Simulation summary

Crystal, Symmetry, lab value, Functional, Volume [Å³ per atom]
Eu2W3O12 (europium(III) tungstate), C2/c, volume 13.89 Å³/atom (diffraction), PBE, 14.7
Rb2In2Te6O16, P-1, "volume 17.27 Å³/atom (298 K, diffraction)", r²SCAN0, 17.6
orthorhombic CaCl2, Pnnm, volume 28.09 Å³/atom (diffraction), PBE, 29.1
Cu3SbSe4, I-42m, volume 22.59 Å³/atom (diffraction), PBE0, 22.9
SnIrZr, P-62c, SnIrZr (P-62m): volume 18.88 Å³/atom (diffraction), BEEF-vdW, 19.6
CdHgSBr, Cmmm, -, BEEF-vdW, 30.3
orthorhombic molybdenum hemicarbide, -, -, MS2, 12.3
PtPr, Pnma, -, r2SCAN, 24.6